Computed values

When HfZr2Mn8Al [Cm] is calculated with DFT (r2SCAN) (remark: the magnetic order is undecided), the magnetization M is 0.00 μB per atom.
When Sr2RhHfO6 [C2/m] is calculated with DFT (r2SCAN), the maximum local moment m_max is 0.50 Bohr magnetons, the μ_0M_s is 0.09 T, the modulus of the electron spin polarization P(EF) is 100 % and the energy by which FM order is favored over the best competing order is 34 meV per magnetic atom.
We ran r2SCAN+rVV10 on the Na2Pd3O4(1 0 0) surface [Immm] (atoms: as cut) and found that its VBM depth below vacuum (semi-local functional) is 4.64 eV and its E_vac − E_CBM (semilocal DFT) is 4.03 eV.
We ran r2SCAN+rVV10 on SnSiO3 [P2/c] and found that its shear modulus is 36 GPa and its modulus of elasticity is 87 GPa.
We ran r2SCAN+rVV10 on MgRuSn2 [Cmcm] (remark: the magnetic order is undecided) and found that its magnetization M is 0.05 μB per atom.
We ran DFT (r2SCAN) on Fr3As2Cl9 [Pnma] and found that its V/N is 31.8 Å³/atom.
We ran DFT (r2SCAN) on Dy2Ho2Ir3 [I213] and found that its enthalpy of formation is -0.87 eV atom⁻¹.
When ordered Mg0.25Hg0.75S [I-42m] is calculated with r2SCAN+rVV10, the shear modulus is 15 GPa and the modulus of elasticity is 40 GPa.
We ran DFT (r2SCAN) on Ca15ZnAl24O52 [R3m] and found that its V/N is 14.6 Å³/atom.
We ran DFT (r2SCAN) on KAg4Te3 [P4/mmm] and found that its crystallographic density Dx is 6.39 g/cc, its ΔE vs. competing phases is 21 meV/atom, its cohesive energy (E_coh) is 2.74 eV atom⁻¹ and its density of states at the Fermi level is 0.32 per eV per atom.
We ran hybrid DFT (HSE06) on CuPtPS2 [Cmc21] and found that its computed band gap Eg is 0.71 eV.
When Y4CN [Imma] is calculated with DFT (r2SCAN), the enthalpy of formation is -0.82 eV atom⁻¹.
We ran the filling of voids (a learned potential's choice of filling) on NaV2O4 [C2/c] and found that its number of Li atoms inserted per formula unit is 1.
When MgSc16Ge7Se32 [P-43m] is calculated with HSEsol, the magnetization M is 0.00 μB per atom.
When the La3Ni3Si7(1 1 5) surface [Amm2] is calculated with RPBE, the DFT (RPBE) adsorption energy for N* is -0.75 eV.
When the Ba3In2O5Cl2(0 0 1) surface [I4/mmm] is calculated with DFT (r2SCAN), the specific surface energy is 0.15 J m⁻².
We ran DFT (r2SCAN) on the Zr5Si2Sb2(1 0 0) surface [Cmce] and found that its F adsorption energy (r2SCAN) is -2.127 eV.
When the (102) surface of ThPdGa5 [P4/mmm] is calculated with DFT (r2SCAN), the vacuum work function is 3.95 eV.
We ran HSE06, of the electrons alone, at long wavelengths on Ca2V2O7 [P-1] and found that its Δn is 0.167 and its optical refractive index is 1.872.
We ran DFT (r2SCAN) on V3GaC2 [P63/mmc] and found that its elongation of the equilibrium crystal shape is 1.26, its equilibrium morphology flatness is 1, its fraction of the Wulff shape covered by the predominant {hkl} family is 44 %, its mean surface energy of the equilibrium morphology is 2.252 J m⁻², its 5 nm particle formation energy is -0.404 eV atom⁻¹ and its Wulff shape sphericity Ψ is 0.92.
When FeNbO4 [C2/m] is calculated with hybrid DFT (HSE06), the computed Eg (direct) is 3.83 eV. When FeNbO4 (alloy, Pbcn) is measured, the band gap is 2.08 eV (photoelectrochemical spectral response).
We ran DFT (r2SCAN) on the HfNb3C4(1 0 0) surface [Pm-3m] and found that its specific surface energy is 1.59 J m⁻².
When InGeTe3 [R-3] is calculated with HSE06+D3, the computed band gap Eg is 0.94 eV.
When Bi2SeS2 [Pnma] is calculated with DFT (r2SCAN), the magnetization M is 0.00 μB per atom.
When B on Si's site in Ba3SiO [Pnma] is calculated with the study of a defect (r2SCAN+rVV10, against HSE06's band edges), the defect formation energy E_f (EF at midgap, most favorable chemical potentials) is 2.05 eV and the defect formation energy at mid-gap on the lowest-energy site under the most favorable growth conditions is 2.05 eV.
We ran DFT (r2SCAN) on Sc2Zn3Si [Pmc21] and found that its bulk modulus K is 94 GPa.
We ran DFT (r2SCAN) on Ba4PbO6 [R-3c] and found that its enthalpy of formation is -2.41 eV atom⁻¹.
When the Pr2NdSi2(3 0 1) surface [P4/mbm] is calculated with DFT (r2SCAN), the vacuum work function is 3.03 eV.
When Li4Mn3O7 [P-1] is calculated with r2SCAN+U, the crystallographic density Dx is 4.08 g/cc and the ΔE vs. competing phases is 28 meV/atom.
When the Y2SiTe(10-14) surface [R-3m] is calculated with the study of adsorption in HSE06+D4 (starting from r2SCAN's structures) (remark: at this coverage), the carbon adsorption energy E_ads at the HSE06-D4 level is 2.68 eV.
We ran DFT (r2SCAN) on Hf2TcIr [Fm-3m] and found that its enthalpy of formation is -0.93 eV atom⁻¹.
When CdZn4Se4S [Imm2] is calculated with hybrid DFT (HSE06), the computed band gap Eg is 2.36 eV.